compound & symmetry & system & functional & cell volume per atom [Å3/atom] & measured \\
\hline
NbTi2AlB & P4/mmm, No. 123 & - & PET-MAD-S 1.6 (machine-learned potential) & 15.7 & - \\
BiTeS & C2/m, No. 12 & - & DFT-PBEsol & 30.1 & - \\
Na2ThAs2 & P-3m1 & - & LC-ωPBE & 25.8 & - \\
BaSr2S3 & P-3m1, No. 164 & - & DFT-r2SCAN & 29.4 & - \\
Pd3In & Pmm2, No. 25 & - & MS-PBEl & 16.0 & - \\
Mg2Zn2S3Te & Amm2 & at 1 GPa & PET-OMat-S (machine-learned potential) & 23.6 & - \\
In6P2As3Sb & Pmm2 & - & r2SCAN+rVV10 & 28.2 & - \\
ordered Mg0.5Hg0.25Zn0.25Se & P-4m2, No. 115 & - & DFT-r2SCAN & 26.1 & - \\
Y2IrAuC & P4/mmm, No. 123 & - & PET-OMat-S (machine-learned potential) & 19.4 & - \\
Ba2MgAs2 & Cmc21 & - & DFT-r2SCAN & 32.8 & - \\
Ti3Mo5 & C2, No. 5 & - & PET-OMAD-S (machine-learned potential) & 15.3 & - \\
BaLi2Te2 & I4/mmm, No. 139 & - & DFT-HSE06 & 28.3 & - \\
CaAu2Sn2 & P21/m, No. 11 & - & BEEF-vdW & 26.3 & - \\
In2AlGaTe6 & P1 & - & PET-MAD-S 1.6 (machine-learned potential) & 34.5 & - \\
NaMoTl2F6 & Fm-3m, No. 225 & +1% biaxial strain in the (111) plane & r2SCAN+rVV10 & 15.7 & unstrained NaMoTl2F6 (Fm-3m): volume = 16.17 Å³/atom (diffraction) \\
TaV7W2Cr2 & I4mm, No. 107 & - & DFT-r2SCAN & 13.7 & - \\
MoAg2 & R-3m, No. 166 & - & DFT-HSE06 & 16.6 & - \\
Ti2S3 & R-3m, No. 166 & - & DFT (LDA) & 16.3 & - \\
ZnTaF6 & P312, No. 149 & - & r2SCAN+rVV10 & 12.5 & - \\
Lu2Te3 & P21/m & - & PET-MAD-S 1.6 (machine-learned potential) & 33.4 & - \\
Y2Cu3Zn & R-3m, No. 166 & - & DFT-r2SCAN & 17.3 & - \\
CsCl-type RhAl & - & -1% uniaxial strain along [110] & DFT-PBEsol & 13.1 & - \\
Sr2SnGaSi & Pm & - & BEEF-vdW & 28.6 & - \\
Ba2Zn2AsSbF2 & P4mm, No. 99 & -1% uniaxial strain along [100] & DFT-r2SCAN & 22.7 & - \\